DFT results

Experiment gives Ga2O3 (C2/m) a formation enthalpy of -1089.8 kJ/mol (298 K). alpha-Ga2O3 was studied in GGA-PBEsol, where its energy of formation equals -1.93 eV per atom.
Na2PbCdCl6 in #146 (+0.5% uniaxial strain along [1-100]) was studied in r²SCAN, where its energy relative to the unstrained cell equals 0.049 meV/atom and its uniaxial stress, positive in tension equals 0.120 GPa.
Sc2AlTl in Fm-3m was studied in MS2, where its volume equals 21.2 Å³ per atom.
Ni7Al in #139 was studied in PET-OMat-S (machine-learned potential), where its volume equals 11.0 Å³ per atom.
BaAu2Ga2 in #139 was studied in HSE (remark: without LO-TO splitting), where its top optical phonon equals 162 cm⁻¹.
Within HSE, CO2 in #72 is found to have a computed band gap of 8.31 eV.
Within SevenNet-l3i5 (machine-learned potential), AgZnAsSe4 in #82 is found to have a bulk modulus of 24 GPa.
YPb2BiO6 in #12 was studied in SevenNet-0 (machine-learned potential), where its bulk modulus equals 116 GPa.
Within rVV10, NaLiH6PtO6 in #143 (remark: doubtful) is found to have a mean electron mass of 1.33 electron masses.
SrCa in R-3m was studied in r²SCAN, where its resistivity from phonons at 300 K (in the basal plane) equals 14.70 μΩ cm, its resistivity from phonons at 300 K (along c) equals 14.54 μΩ cm, its electron-phonon coupling constant λ equals 0.190 and its electrons' mean free path at 300 K equals 11.24 nm.
Sr2TeI2 in #164 was studied in rVV10, where its elastic constant C13 equals 13.49 GPa, its elastic constant C33 equals 25.02 GPa, its elastic constant C44 equals 9.10 GPa and its Poisson's ratio (Hill average) equals 0.290.
tetragonal Cu2CdGeSe4 was studied in PET-OMat-S+D3(BJ) (machine-learned potential), where its mean lattice thermal conductivity at 300 K equals 2.598 W/(m K), its lattice thermal conductivity across the c axis at 300 K equals 2.772 W/(m K), its lattice thermal conductivity along the c axis at 300 K equals 2.249 W/(m K) and its mean lattice thermal conductivity at 300 K with a single isotope of each element equals 2.619 W/(m K).
Experimentally, RuAl (Pm-3m) has a volume of 13.39 Å³/atom (diffraction). Within r²SCAN+SOC, RuAl in Pm is found to have a volume of 13.7 Å³ per atom.
Experimentally, unstrained CaMoO4 (I41/a) has a volume of 12.98 Å³/atom (diffraction). Within MACE-MPA-0 (machine-learned potential), scheelite-type CaMoO4 in #88 (+1% uniaxial strain along [001]) is found to have a volume of 13.9 Å³ per atom.
Within HSE, BaSi2 in #191 (+0.5% uniaxial strain along [11-20]) is found to have a density of states within about 0.2 eV of the Fermi level of 0.502 states/eV per atom, a mean Fermi velocity of 6.844 10⁵ m/s, an energy relative to the unstrained cell of -0.248 meV/atom and a uniaxial stress, positive in tension of -0.268 GPa.
Within GGA-PBEsol, InGa4As5 in #160 is found to have a bulk modulus of 65 GPa.
Within r²SCAN, CdB2C2 in #58 is found to have an energy of formation of 0.20 eV per atom.
Within r²SCAN, Cs2MgBr4 in #139 is found to have an energy of formation of -2.04 eV per atom.
Zr3PdZn2 in #123 was studied in HSE, where its computed band gap equals 0.00 eV.
Y3Au3Ag3Al2Ga in #44 (+3.6% uniaxial strain along [001], other dimensions held) was studied in PET-MAD-S 1.6 (machine-learned potential) (remark: without LO-TO splitting), where its top optical phonon equals 201 cm⁻¹.
Within GGA-PBEsol, NbAuLi in #67 (at 3 GPa) is found to have a lowest optical phonon at the zone centre (negative if imaginary) of 45.98 cm⁻¹.
BaV2F6 in #162 was studied in TM (remark: not the ground state), where its mean electron mass equals 0.58 electron masses.
LaAgSSe in #166 was studied in r²SCAN, where its hole mass (harmonic mean over directions) equals 1.066 m_e.
PbMg2CdZn2Se6 in #8 was studied in evGW0@r²SCAN, where its computed band gap equals 2.57 eV.